DFT results

Crystal, Space group, Case, Functional, Volume [Å³ per atom], measured
Bi5TiHf3, #193, -, r2SCAN+rVV10, 24.1, -
NiCoTa, #74, -, r²SCAN, 12.7, -
BeCN2, #7, -, r2SCAN+rVV10, 8.8, -
CrHf5Te2, #140, -, r2SCAN+rVV10, 20.7, -
SnAuLi2, #216, -, r²SCAN, 17.0, volume 16.68 Å³/atom (diffraction)
Eu2PBr2, #164, -, r2SCAN+rVV10, 30.3, -
V2O14S3, #5, -, r2SCAN+U+rVV10, 13.1, -
RbFeAl2F9, Cmmm, -, r²SCAN, 12.9, -
KBS2, #167, -, r²SCAN, 24.9, volume 24.41 Å³/atom (diffraction)
InF3, #167, -, r2SCAN+U, 14.8, volume 15.19 Å³/atom (diffraction)
monoclinic NO2, #14, -, r2SCAN+D4, 12.7, "volume 13.54 Å³/atom (228 K, diffraction)"
Tc5MoLi7O24, #31, -, r²SCAN, 12.8, -
Gd8C8Br3, #25, -, r2SCAN+rVV10, 19.8, -
CrZr4Si3, #140, -, GGA-PBE, 17.4, -
RbMg2Mn2As3, P4mm, -, r2SCAN+rVV10, 24.0, -
antifluorite K2O, Fm-3m, -, r²SCAN, 21.5, volume 22.22 Å³/atom (diffraction)
Li7W4N8, R-3m, -, r²SCAN, 8.9, -
Rb2ThI4Cl2, I4/mmm, -, r2SCAN+rVV10, 41.2, -
AcBC2N2, #15, -, GGA-PBEsol, 14.4, -
Mg2SbSeI5, #8, -, rev-vdW-DF2, 34.4, -
RhO(OH), R3m, -, r²SCAN, 9.3, -
AlCo2Si2, #164, -, DFT-LDA, 11.7, -
SiP2, #58, -, r2SCAN+rVV10, 16.0, SiP2 (Pa-3): volume 15.28 Å³/atom (diffraction)
CdNH3I2, #8, -, optB86b-vdW, 20.5, -
CsKFe4O7, P63mc, -, HSE, 15.6, -
KReO3, Pm-3m, -, GGA-PBE, 12.1, -
Ba2Li3As4, #72, -, r2SCAN+rVV10, 23.9, -
K2MgCr2O8·2H2O, P-1, -, r2SCAN+rVV10, 11.9, volume 12.42 Å³/atom (diffraction)
NbLi4Se2Cl3, #160, -, HSE06+D3, 15.9, -
TlNbOBr4, C2, -, r2SCAN+rVV10, 27.0, -
MgMn2Co4Zn, P4/mmm, -, r²SCAN, 12.2, -
Ag3KCsTe4, #139, NM calculation, r2SCAN+rVV10, 31.4, -